DFT results

When orthorhombic NiGe (space group Pnma) is calculated with PET-OMAD-S (machine-learned potential), the atomic volume is 13 Å³/atom. When it is measured, the volume is 13.40 Å³/atom (diffraction).

We ran DFT-PBE on aktashite (Cu6Hg3As4S12) ([0001] axis strained uniaxially by +0.5%) and found that its atomic volume is 21 Å³/atom. Experiment gives unstrained Cu6Hg3As4S12 (R3) a volume of 20.31 Å³/atom (diffraction).

When tetragonal ordered CuIn0.5Ga0.5Te2 (space group I-4) ([001] axis strained uniaxially by +1.5%) is calculated with DFT-PBEsol, the a is 6.044 Å, the c-axis lattice parameter is 12.36 Å, the crystallographic density D_x is 6.047 g cm⁻³, the average nearest-neighbor distance ⟨d_NN⟩ is 2.594 Å, the minimum distance from Te to its nearest neighbors is 2.547 Å and the longest Te bond length in the first coordination shell is 2.799 Å.

When CrPd3Co2O6 (space group C2/m) (+0.75% biaxial strain in the (001) plane) is calculated with DFT-PBEsol, the atomic volume is 10 Å³/atom.